Computed values

A substitutional germanium impurity at the indium site (site 2 of 2) in In4Ga2P3Sb3 (P1, No. 1) (1-in-8 replacement) was studied in r²SCAN (remark: doubtful), where its substitutional energy equals 1.3 eV.

Within DFT-LDA, a neutral sulfur vacancy defect in CuSn2S4 (Fd-3m, No. 227) (28-atom cell, chemical potentials of the pure elements) (remark: doubtful: it includes the strain energy of another functional's geometry) is found to have a ΔE_f of 1.6 eV.

Ba5InAl5 (P-6m2) was studied in r2SCAN+D3(BJ)-ATM, where its density of states within about 0.4 eV of the Fermi energy equals 0.614 states/eV per atom.

Within HSE, a substitutional tin impurity at the aluminum site (site 1 of 3) in Pd13Al9 (P-3m1, No. 164) (1-in-18 replacement) is found to have a density of states within about 0.4 eV of the Fermi energy of 0.235 states/eV per atom.

A (1 1 0)-oriented surface of Cs2NaTiF6 (Fm-3m, No. 225) (9.3 Å slab) was studied in r²SCAN, where its avg. NN distance r_NN equals 2.198 Å, its slab thickness between the outermost nuclei equals 8.606 Å and its shortest interatomic distance equals 1.892 Å.

A (0001)-oriented surface of RhCu3Ga3 (P6_3/m, No. 176) (10.3 Å slab) was studied in HISS (remark: doubtful: it includes the strain energy of another functional's geometry), where its γ_surf equals 1.1 J/m2.

A (11-20)-oriented surface of HgAsP (R3m, No. 160) (3.5 Å slab) was studied in optB88-vdW (remark: doubtful: it includes the strain energy of another functional's geometry), where its γ_surf equals 0.5 J/m2.

A neutral Ni vacancy (next to 12 Ni) in CoNi7 (Fm-3m) (32-atom cell) was studied in PBEsol+DMFT, where its maximum dynamically screened moment of a d shell in the paramagnetic state equals 1.267 μ_B and its largest instantaneous d-electron local moment equals 1.743 μ_B.

Within BEEF-vdW, a two-dimensional structure of Bi4Sb2SeTe8 (Cm, No. 8) (2 monolayers) (remark: doubtful) is found to have an electron affinity of 4.8 eV.

Within GGA-PBEsol, a neutral indium-on-barium antisite defect in Ba2AuIn4Ge3 (P-4m2, No. 115) (30-atom host supercell) (remark: doubtful: it relaxed to a cell whose proportions differ from the given one's by over 8%) is found to have a density of states within about 0.4 eV of the Fermi energy of 0.382 states/eV per atom.

A (1 1 0)-oriented surface of ordered Zr0.5Ti0.5O2 (I4_1md, No. 109) (4.7 Å slab) was studied in DFT-LDA, where its ionization energy equals 8.0 eV.

A (1 0 1)-oriented surface of Mg2HfZn3 (P4/mmm, No. 123) (12.0 Å slab) was studied in HSE (remark: doubtful: it includes the strain energy of another functional's geometry), where its γ_surf equals 1.2 J/m2.

Within HISS, a (0 0 1)-oriented surface of ordered LaHf0.5Zr0.5Pt (Ibam, No. 72) (4.7 Å slab) is found to have a density of states within about 0.2 eV of the Fermi energy of 0.889 states/eV per atom.

Sc4Ni3In (C2/m, No. 12) was studied in HSEsol+SOC, where its V/N equals 17 A^3/atom.

A neutral native lead interstitial in PbSnSSe (P2/m, No. 10) (32-atom cell, chemical potentials of the pure elements) was studied in DFT-LDA, where its ΔE_f equals 2.8 eV.

Within MACE-MPA-0+D3(BJ) (machine-learned potential), a substitutional sulfur impurity at the selenium site (site 1 of 2) in Tl2Hg3Se4 (C2/c, No. 15) (1-in-16 replacement) is found to have a substitutional energy of 0.0 eV.

Within DD-r2SCANH, ordered In0.125Ga0.875P0.25As0.75 (Cmm2, No. 35) is found to have a calculated largest gap near E_F of 1.475 eV and a calculated electronic gap between occupied and empty levels of 1.475 eV.

Within SG4, the (11-20) surface of TlCdInBr6 (P312) (3.5 Å film) is found to have an electron affinity of 3.4 eV.

Within r²SCAN, a substitutional manganese impurity at the molybdenum site in WMoSn (I4/mmm, No. 139) (1-in-10 replacement) is found to have an a-axis length of 3.183 Å, a c of 21.93 Å, a mean distance between the dopant and its 13 nearest neighbours of 2.889 Å and an atomic volume change ΔΩ/Ω_0 of -1.018 %.

Within r2SCAN+D3(BJ), a (11-20)-oriented surface of CsRbHCl (R3m, No. 160) (9.1 Å slab) (remark: doubtful: it includes the strain energy of another functional's geometry) is found to have a γ_surf of 0.3 J/m2.

The (010) surface of Pt5In (C2/m) (8.5 Å film) was studied in r²SCAN, where its density of states within about 0.2 eV of the Fermi energy equals 1.146 states/eV per atom.

Mo3Se2S2Te2 (Cm) was studied in r2SCAN+rVV10, where its V/N equals 21 A^3/atom.

Within HSE03, a (11-20)-oriented surface of Mn2SnF6 (P-31m, No. 162) (11.1 Å slab) is found to have a maximum site-projected spin moment of 4.420 μ_B.

Within rMS-RPBEl, a substitutional germanium impurity at the gallium site in Sc10Ga3As3 (P-62m, No. 189) (1-in-6 replacement) is found to have a density of states within about 0.4 eV of the Fermi energy of 0.659 states/eV per atom.

BaAg2 (P6/mmm, No. 191) was studied in GGA-PBEsol, where its c13 equals 26.08 GPa, its c33 equals 38.46 GPa, its c44 equals 19.13 GPa, its VRH Poisson's ratio equals 0.313, its isotropic aggregate V_P equals 2.965 km s⁻¹ and its polycrystalline transverse sound velocity equals 1.548 km s⁻¹.

Within HSE, MnCo3 (I4/mmm, No. 139) is found to have a magnetic moment of 2.3 Bohr magnetons per atom. In experiments on Co0.75Mn0.25 (alloy, Fm-3m), the saturation moment per atom is 0.5 μB (magnetisation).

Within rMS-RPBEl, Mg3Y2CuAu (Amm2, No. 38) is found to have a V/N of 24 A^3/atom.

Li2HgSnS3Te (Cm) was studied in PET-OMAD-S+D3(BJ) (machine-learned potential), where its arithmetic mean of the Voigt and Reuss shear moduli equals 13.79 GPa, its Hill-averaged Young's modulus equals 37.09 GPa, its Γ-point frequency of the computational cell's topmost phonon branch equals 431.7 cm^-1, its VRH Poisson's ratio equals 0.345, its isotropic aggregate V_P equals 3.415 km s⁻¹ and its polycrystalline transverse sound velocity equals 1.662 km s⁻¹.

Within HSE, a (0 0 1)-oriented surface of VAu8 (I4/mmm, No. 139) (4.0 Å slab) (remark: not the ground state) is found to have a magnetic moment of 0.3 Bohr magnetons per atom.

The (110) surface of LaRhGe (C2/m) (8.2 Å film) was studied in r2SCAN+SOC, where its γ_surf equals 1.4 J/m2.

A two-dimensional structure of LiSnBr3 (Cmc2_1, No. 36) (2 monolayers) was studied in HSE12, where its calculated smallest direct gap equals 3.915 eV.

Within r²SCAN, the (10-11) surface of Nb2V3Mo2 (R-3m) (11.2 Å film) is found to have an avg. NN distance r_NN of 2.575 Å, a slab thickness between the outermost nuclei of 10.25 Å and a shortest interatomic distance of 2.475 Å.